Computed values

When CrWN2 (P63/mmc) is calculated with DFT (PBE) (remark: doubtful), the average volume per atom is 9.3 A^3/atom. We ran DFT (PBE) on tantalum(V) oxide (Pbam) and found that its average volume per atom is 17.6 A^3/atom. Measurements on Ta2O5 (Pmmm) find a volume of 12.73 Å³/atom (diffraction). We ran PBE+D3(BJ) on In3GaSe4 (P3m1) (+2% biaxial strain in the (0001) plane) and found that its average volume per atom is 29.0 A^3/atom. We ran DFT (PBEsol) on PbCd6HgSe8 (Pm) (+0.5% biaxial strain in the (001) plane) and found that its average volume per atom is 29.6 A^3/atom. When ScNiO3 (P4mm) (at 3 GPa) is calculated with SevenNet-l3i5 (machine-learned potential), the average volume per atom is 10.6 A^3/atom. We ran DFT (PBE) on VIn2Ga (P42/mnm) and found that its average volume per atom is 22.1 A^3/atom. We ran PET-OMat-S+D3(BJ) (machine-learned potential) on InGa3Se4 (P3m1) (-0.75% uniaxial strain along [11-20]) and found that its average volume per atom is 25.5 A^3/atom. We ran DFT (PBE) on Tl2Pb2CuO6 (I4/mmm) and found that its average volume per atom is 15.5 A^3/atom. When Ti3Si3N8 (R-3m) is calculated with DFT (PBE), the average volume per atom is 9.8 A^3/atom. We ran MACE-MPA-0 (machine-learned potential) on FeMn2SnO6 (R3) (remark: not the ground state) and found that its average volume per atom is 11.4 A^3/atom. We ran GFN1-xTB (tight binding) on Si8Ge7C (F-43m) (+2% biaxial strain in the (001) plane) and found that its average volume per atom is 21.7 A^3/atom. When VReS2Te2 (P-6m2) is calculated with PBE+D3(BJ), the average volume per atom is 18.8 A^3/atom. We ran rigid-ion Morse (force field) on BaSrZrSnO6 (F-43m) (+2% biaxial strain in the (001) plane) and found that its average volume per atom is 14.6 A^3/atom. We ran DFT (PBE) on Ni2AgSn (Fm-3m) and found that its average volume per atom is 14.8 A^3/atom. When corundum-type indium sulphide is calculated with PET-MAD-S 1.6 (machine-learned potential), the average volume per atom is 22.2 A^3/atom. In the lab, it shows a volume of 21.83 Å³/atom (diffraction). We ran DFT (PBEsol) on HfZrN2 (P-6m2) and found that its average volume per atom is 11.6 A^3/atom.